Simulation summary

We ran DFT-PBEsol on Zr2InN (No. 166) (in the Ti2InN lattice) and found that its electronic density of states near the Fermi level (within about 0.2 eV) is 0.305 states/eV per atom, its average vF is 4.804 10⁵ m/s, its direction-averaged Drude plasma frequency is 4.083 eV, its in-plane Drude plasma frequency is 4.148 eV, its Drude plasma frequency for light polarized along c is 3.950 eV and its ρ × λ (directional average) is 17.59 10⁻¹⁶ Ω m².
When Cu2ZnGeTe3S (No. 8) (+1.2% [010] uniaxial strain) is calculated with DFT-r2SCAN, the lowest q = 0 optical phonon frequency ν_opt (minus sign if imaginary) is 59.65 cm^-1.
When VAg2 (Cmcm) is calculated with DFT-PBEsol (remark: not the ground state), the B0 is 130 GPa.
When BaCaSe2 (No. 194) (in the BaCaS2 lattice) is calculated with WC, the theoretical direct gap Eg,dir is 2.224 eV.
When Na2CuAsS4 (No. 121) is calculated with DFT-HSE06, the theoretical direct gap Eg,dir is 2.082 eV.
When AuBO2 (No. 9) (in the AgBO2 lattice) is calculated with DFT-r2SCAN, the lowest q = 0 optical phonon frequency ν_opt (minus sign if imaginary) is 75.36 cm^-1.
When Ba3Sr3P3ICl2 (No. 8) (biaxially strained by -3.6% in the (001) plane) is calculated with HSE12, the volume is 33.1 Å3/atom.
When MnPtO4 (No. 109) is calculated with DFT-r2SCAN (remark: not the ground state), the electronic density of states near the Fermi level (within about 0.4 eV) is 0.212 states/eV per atom, the spin polarisation of the electronic states near the Fermi level is 44.91 % and the maximum spin magnetic moment on a single atom is 2.549 μ_B.
When Ga4AlP2BiSb2 (No. 8) is calculated with PET-MAD-S 1.6 (machine-learned potential), the volume is 25.7 Å3/atom.
When KMg4SbBi2 (No. 123) (+1.6% [001] uniaxial strain) is calculated with LAK, the E_strained − E_unstrained is 0.824 meV/atom and the longitudinal stress in uniaxial tension (+) or compression (−) is 0.536 GPa.
We ran TPSS on CaN6 (No. 70) (remark: doubtful: it includes the strain energy of another functional's geometry) and found that its formation energy from the elements is -0.07 eV per atom. When CaN6 (Fddd) is measured, the formation enthalpy is 3.5 kcal/mol (298 K).
We ran DFT-PBEsol on Be2Cd3STe4 (No. 44) (external pressure of 8 GPa) (remark: without LO-TO splitting) and found that its ω_max(Γ) is 629 cm^-1.
We ran PET-MAD-S 1.6 (machine-learned potential) on B2PAs (P-4m2) (+1.5% shear strain between [100] and [001]) and found that its average lattice thermal conductivity at 300 K is 366.8 W/(m·K), its κL perpendicular to c at 300 K is 391.9 W/(m·K), its lattice contribution to the c-axis thermal conductivity at 300 K is 316.5 W/(m·K) and its average lattice thermal conductivity of the isotopically pure crystal at 300 K is 386.8 W/(m·K).
When MgCu2SnTe4 (No. 121) is calculated with DFT-r2SCAN, the arithmetic mean of the Voigt and Reuss shear moduli is 19.74 GPa, the aggregate Young's modulus Y (VRH) is 52.03 GPa, the elastic constant C11 is 62.84 GPa, the elastic constant C12 is 39.73 GPa and the elastic constant C13 is 39.14 GPa.
We ran Stillinger-Weber (force field) on Cd3Zn3S2Se4 (No. 156) (-0.8% [1-100] uniaxial strain) and found that its lowest q = 0 optical phonon frequency ν_opt (minus sign if imaginary) is 36.48 cm^-1.
We ran rVV10 on BN (No. 42) (sheared by +5.4% between the [001] and [010] axes) (remark: without LO-TO splitting) and found that its ω_max(Γ) is 1322 cm^-1. Experimentally, unstrained BN (hexagonal, AA' stacking, P63/mmc) has a highest zone-centre phonon of 1366 cm⁻¹ (Raman spectroscopy).
We ran DFT-PBEsol on rhombohedral BaTiO3 (R3m) and found that its lowest q = 0 optical phonon frequency ν_opt (minus sign if imaginary) is 164.1 cm^-1, its average lattice thermal conductivity at 300 K is 6.428 W/(m·K), its κL perpendicular to c at 300 K is 6.379 W/(m·K), its lattice contribution to the c-axis thermal conductivity at 300 K is 6.527 W/(m·K) and its average lattice thermal conductivity of the isotopically pure crystal at 300 K is 6.452 W/(m·K). Experimentally, BaTiO3 (P4mm) has a thermal conductivity of 4.8 W/(m K) (250 K), a thermal conductivity of 3.9 W/(m K) (single crystal, in the basal plane, 295 K, frequency-domain thermoreflectance) and a thermal conductivity of 2.6 W/(m K) (single crystal, along c, 295 K, frequency-domain thermoreflectance).
We ran DFT-r2SCAN on layered LiCoO2 (under uniaxial strain of +3.6% in the [1-100] direction, other dimensions fixed) and found that its E_strained − E_unstrained is 12.27 meV/atom and its longitudinal stress in uniaxial tension (+) or compression (−) is 13.44 GPa.
We ran DFT-r2SCAN on La3PdAl3Si2 (No. 189) and found that its e-ph resistivity at 300 K (I ∥ ab) is 117.5 μΩ cm, its phonon contribution to the c-axis resistivity at 300 K is 134.5 μΩ cm, its EPC constant λ is 0.814 and its mean free path of electrons at 300 K is 2.775 nm.
When MgHg3Se4 (No. 215) is calculated with DFT-PBEsol, the lowest q = 0 optical phonon frequency ν_opt (minus sign if imaginary) is 16.20 cm^-1.
When TiWRuAl3 (No. 38) is calculated with SevenNet-0 (machine-learned potential), the arithmetic mean of the Voigt and Reuss shear moduli is 26.84 GPa, the aggregate Young's modulus Y (VRH) is 76.32 GPa, the Poisson's ratio (Voigt–Reuss–Hill average) is 0.422, the vL (polycrystal) is 5.114 km/s, the polycrystalline transverse sound velocity is 1.879 km/s and the θD from elastic constants is 257.2 K.
When IrSn2 (No. 225) is calculated with MS0, the volume is 21.1 Å3/atom. Experiment gives it a volume of 21.22 Å³/atom (diffraction).
We ran HISS on MgZr3N (Pmmm) (remark: without LO-TO splitting) and found that its ω_max(Γ) is 597 cm^-1.
When V6RuMo (No. 123) is calculated with DFT-PBEsol, the volume is 13.2 Å3/atom.
We ran DFT-PBEsol on AgIrZn2 (I-4m2) and found that its lowest q = 0 optical phonon frequency ν_opt (minus sign if imaginary) is 103.9 cm^-1.
We ran SCAN+rVV10 on Mg4STe3 (No. 31) and found that its hole eff. mass (directional harmonic avg.) is 0.781 mₑ.
We ran MACE-MPA-0 (machine-learned potential) on Ba3SrTaNbSe9 (No. 156) and found that its lowest q = 0 optical phonon frequency ν_opt (minus sign if imaginary) is -62.62 cm^-1.
When Na2GeN2 (No. 139) is calculated with PET-OMat-S (machine-learned potential), the volume is 16.8 Å3/atom.
We ran DFT-PBEsol on YGa2Ge2 (No. 139) and found that its lowest q = 0 optical phonon frequency ν_opt (minus sign if imaginary) is -29.93 cm^-1.
We ran DFT-PBEsol on Zn2ZrTi (No. 99) and found that its volume is 16.6 Å3/atom.
When Lu8Si5C (No. 82) is calculated with DFT-r2SCAN, the formation energy from the elements is -0.67 eV per atom.
When Ba2LaSbO6 (R-3) is calculated with DFT-PBEsol, the formation energy from the elements is -2.69 eV per atom.